Simulation summary

LiW2O6 (Immm, #71) / r²SCAN / formation energy -2.33 eV/atom
Ti2Cr2C3 (C2/m, #12) / r²SCAN / formation energy -0.54 eV/atom
Ba2PdO4 (I4/mmm), no spin / r²SCAN / formation energy -1.98 eV/atom
rhombohedral Bi2Se3 (R-3m) / r2SCAN+rVV10 / formation energy -0.43 eV/atom [experimental value: formation enthalpy -0.2894 eV/atom (powder, 298 K, EMF of concentration cells)]
CaGa2B2O7 (Cmcm, #63) / r²SCAN / formation energy -2.55 eV/atom
Cu2BeSiTe4 (I-42m, #121) / r2SCAN+rVV10 / formation energy -0.17 eV/atom
Cu5Au4Al (P-1, #2) / r²SCAN / formation energy -0.12 eV/atom
Pt3Bi4Te2 (P2_1, #4) / GGA-PBEsol / formation energy -0.31 eV/atom
Y4C5 (Pbam) / r²SCAN / formation energy -0.47 eV/atom
Heusler Co2TiAl (Fm-3m, #225) / r²SCAN / formation energy -0.60 eV/atom [experimental value: formation enthalpy -220 kJ/mol (powder, 298 K, high-temperature direct synthesis calorimetry)]
BaSc2O2 (I4/mmm, #139) / r2SCAN+rVV10 / formation energy -2.46 eV/atom
La4Bi2O (I4mm) / r2SCAN+rVV10 / formation energy -1.64 eV/atom